Calculated properties

Calculations on Ba5Ga2Ge (space group I4/mcm) with DFT-r2SCAN yield a volume of 39.1 Å³ per atom.
With DFT-r2SCAN, we obtain for CuMgPu2O8 (space group Cmmm) a volume of 12.1 Å³ per atom.
Calculations on CsTcF8 (space group P4/nmm) with DFT-r2SCAN yield a volume of 15.7 Å³ per atom.
Calculations on Y5Pt (space group C2/m) with DFT-r2SCAN yield a volume of 29.4 Å³ per atom.
Calculations on Rb3La3ZrSe8 (space group R-3m) with r²SCAN+rVV10 yield a volume of 34.3 Å³ per atom.
Calculations on Zr3Ni5 (space group P4/mmm) with DFT-r2SCAN yield a volume of 14.8 Å³ per atom.
Calculations on Ca2RhCu2 (space group Immm) with DFT-r2SCAN yield a volume of 19.5 Å³ per atom.
With DFT-r2SCAN, we obtain for SrMg2CrN4 (space group Pmn21) a volume of 13.6 Å³ per atom.
With DFT-r2SCAN, we obtain for quasi-skutterudite Ca3Ir4Sn13 a volume of 23.3 Å³ per atom.
With r²SCAN+rVV10, we obtain for MgSO4·11H2O (space group P-1) a volume of 8.7 Å³ per atom. As measured, it has a volume of 9.06 Å³/atom (250 K, diffraction).
With r²SCAN+rVV10, we obtain for K3Pm2TmTe6 (space group C2/m) a volume of 35.6 Å³ per atom.
Calculations on C10H4Cl2N4S4 (space group P21/c) with r²SCAN+rVV10 yield a volume of 13.7 Å³ per atom. In the lab, it shows a volume of 14.43 Å³/atom (293 K, diffraction).
Calculations on K2BiInS4 (space group P2/m) with r²SCAN+rVV10 yield a volume of 25.3 Å³ per atom.
Calculations on Yb3Cu2O4Br2 (space group I4/mmm) with r²SCAN+rVV10 yield a volume of 15.6 Å³ per atom.
Calculations on SrScH5 (space group C2/c) with DFT-r2SCAN yield a volume of 11.2 Å³ per atom.
With DFT-r2SCAN, we obtain for MnV4S8 (space group F-43m) a volume of 18.3 Å³ per atom.